First-principles data

[WC] BaNbO6SrTi (space group F-43m, no. 216): DOS near E_F (about ±0.2 eV) = 0.206 states/eV per atom
[PBEsol] Rb3TaO8 (space group I-42m): mass density = 4.727 g/cm3, mean nearest-neighbour (NN) spacing = 1.868 angstrom, unit-cell parameter a = 7.063 angstrom, unit-cell edge length c = 7.962 angstrom, average first-shell bond length around the Rb site = 3.035 angstrom [measured: a = 7.05, c = 8.05 Å (powder, X-ray diffraction)]
[PBE] delafossite ScCuO2 (space group R-3m), +2.4% uniaxial strain along [0001] (remark: doubtful): stress along the uniaxial loading direction (positive for tension) = 7.275 GPa
[r2SCAN] Mg2Zn2S3Se (space group P1), Cm order with 50% unlike pairs: total energy minus that of the Cm configuration in which 58% of pairs are unlike = -1.341 meV/atom
[PBE] AuScZn2 (space group Fm-3m, no. 225): mass density = 9.369 g/cm3, mean nearest-neighbour (NN) spacing = 2.779 angstrom, unit-cell parameter a = 6.417 angstrom, average distance from the Sc site to its 8 nearest neighbors = 2.779 angstrom
[GW (G₀W₀@PBE)] alpha-rhombohedral elemental boron, biaxial ε_∥ = -0.8%, (10-10) plane: calculated E_g^dir = 2.241 eV [measured: B (amorphous): smallest direct gap = 1.38 eV (film, from spectral dependence of imaginary permittivity, optical constants)]
[r2SCAN] AgBi2 (space group P6/mmm, no. 191): calculated VBM–CBM gap = 0.00 eV [measured: AgBi2 (phase not stated): band gap = 0 eV (a metal, no gap)]
[PBEsol] CuCd4As3 (space group P-6m2): average volume per atom = 21.3 Å3/atom